Calculated properties

| compound | space group | case | functional | remark | result | observed |
|---|---|---|---|---|---|---|
| MgGa3 | Pm-3m, cubic | - | r2SCAN meta-GGA | doubtful | N(E) within ~0.4 eV of E_F 0.384 states/eV per atom | - |
| Rh2Pt4In5Sn3 | Pm, monoclinic | - | HSE06 hybrid DFT | - | mean atomic volume 20.7 A^3/atom | - |
| weissbergite (TlSbS2) | - | (001) face, 11.2 Å film | GGA-PBEsol | - | E_vac − E_CBM 3.97 eV | - |
| Mg9In2Al | P4/mmm, tetragonal | gallium substitutional on magnesium (GaMg) (site 1 of 4), 1 in 36 | r2SCAN meta-GGA | - | lattice parameter a 4.440 Å; length of lattice vector c 13.13 Å; ⟨d_NN⟩ (dopant site, 12-fold coordination) 3.049 Å; change in cell volume per atom -0.652 % | - |
| PtPb2(100) surface | I4/mcm, tetragonal | 10.5 Å film | HISS+SOC | - | WF 3.93 eV | - |
| YMn2Ge2 | I4/mmm, tetragonal | - | optB88-vdW | - | N(E) within ~0.4 eV of E_F 0.764 states/eV per atom; spin polarisation near the Fermi level -17.13 %; largest local magnetic moment (spin contribution) 2.376 μ_B | ordered moment 2.23 μB (for Mn, 2 K, neutron powder diffraction) |
| Pt2Cu3Zn3 | Pmmm, orthorhombic | neutral missing zinc atom (VZn) (site 2 of 3), 32-atom cell | GGA-PBEsol | - | N(E) within ~0.4 eV of E_F 0.272 states/eV per atom | - |
| MgCdSn2As4 | I-4, tetragonal | gold substitutional on cadmium (AuCd), 1 in 8 | PET-MAD-S 1.6+D3(BJ) (machine-learned potential) | - | substitution energy 1.09 eV | - |
| CoNiAl3 | P3m1, trigonal | - | DFT-LDA | doubtful: it includes the strain energy of another functional's geometry | ΔH_mix relative to Co2Al3 (P-3m1) and Ni2Al3 (P-3m1) -4.088 meV per atom | - |
| CaPtAl | P-62m | - | MS1 | - | N(E) within ~0.2 eV of E_F 0.446 states/eV per atom | - |
| Y2CrMoCSi2 | Cm | - | PET-OMat-S (machine-learned potential) | - | mean atomic volume 16.7 A^3/atom | - |
| Sn3Ge7Si2 | Cm, monoclinic | neutral missing germanium atom (VGe) (site 5 of 7), 36-atom cell | r2SCAN meta-GGA | - | N(E) within ~0.4 eV of E_F 0.176 states/eV per atom | - |
| PdNiGe2 | P21/m, monoclinic | - | HSE06 hybrid DFT | - | N(E) within ~0.4 eV of E_F 0.251 states/eV per atom | - |
| ZrTi2V3C6 | C2/m, monoclinic | molybdenum substitutional on titanium (Mo_Ti), 1 in 4 | r2SCAN meta-GGA | - | N(E) within ~0.4 eV of E_F 0.413 states/eV per atom | - |
| Ni8In3AuZn4 | Immm, orthorhombic | - | GGA-PBEsol | - | mean atomic volume 13.1 A^3/atom | - |
| MgCdZr6 | Cmmm | - | r2SCAN meta-GGA | - | mean atomic volume 22.3 A^3/atom | - |
| Sc8C3N | R-3m, rhombohedral | - | HSE06 hybrid DFT | - | N(E) within ~0.4 eV of E_F 0.340 states/eV per atom | - |
| SrMgPdSi2 | I-4m2 | Co substituting for Pd, 1 in 5 | GGA-PBEsol | - | substitution energy 1.57 eV | - |
| CsRbIrClBr5 | Imm2 | - | SCAN+rVV10 | - | magnetic moment 0.11 μ_B/atom | - |
| Ag2GeS3(100) surface | Imm2, orthorhombic | 3.8 Å film | HSE06 hybrid DFT | - | E_vac − E_CBM 3.27 eV | - |
| Ti3Nb2Al2C3 | R-3m, rhombohedral | neutral missing carbon atom (VC) (next to 3 Nb and 3 Ti), 40-atom cell | HSE06 hybrid DFT | - | N(E) within ~0.4 eV of E_F 0.299 states/eV per atom | - |
| Hf3Ge2 | P4/mbm, tetragonal | gold substitutional on hafnium (AuHf) (6-fold site), 1 in 18 | OFR2 | - | N(E) within ~0.4 eV of E_F 0.583 states/eV per atom | - |
| epsilon-Ti2N | P42/mnm, tetragonal | neutral hydrogen interstitial (H_i), 24-atom cell, Ti-rich | GGA-PBEsol | - | E_form -0.67 eV | - |
| LaAgCu(110) surface | C2/m, monoclinic | 7.7 Å film | r2SCAN meta-GGA | - | surface energy 1.19 J m-2 | - |
| In3Ga3P2As4 | Pm, monoclinic | - | optPBE-vdW | - | E_form -0.27 eV atom⁻¹ | - |
| SrNbNO2 | P4mm, tetragonal | - | optB88-vdW | - | calculated largest energy gap near the Fermi level 1.495 eV; calculated energy gap between occupied and unoccupied states 1.495 eV | SrNbNO2 (perovskite, I4/mcm): band gap 1.8 eV (powder, UV-vis diffuse reflectance spectroscopy) |
| Sc2RhPd | Immm, orthorhombic | - | BEEF-vdW | - | mean atomic volume 17.7 A^3/atom | - |
| UTcC2 | Pnma, orthorhombic | - | r2SCAN meta-GGA | - | lattice parameter a 5.589 Å; unit-cell parameter b 3.155 Å; length of lattice vector c 11.01 Å | a = 5.4, b = 3.22, c = 10.9 Å (on the paper's own axes) |
| SrTl3(111) surface | Pm-3m, cubic | 11.3 Å film | r2SCAN+SOC | - | surface energy 0.43 J m-2 | - |
| Cd2OS | I-42d | (110) surface, 3.9 Å film | HSE06 hybrid DFT | - | calculated VBM–CBM gap 2.79 eV | - |
| SrTe | P63/mmc | (11-20) surface, 11.5 Å film | sX-LDA | - | ionization energy 4.98 eV | - |
| Nb2PN | P63/mmc | Se substituting for P, 12.5% Se | SCAN | - | N(E) within ~0.4 eV of E_F 0.508 states/eV per atom | - |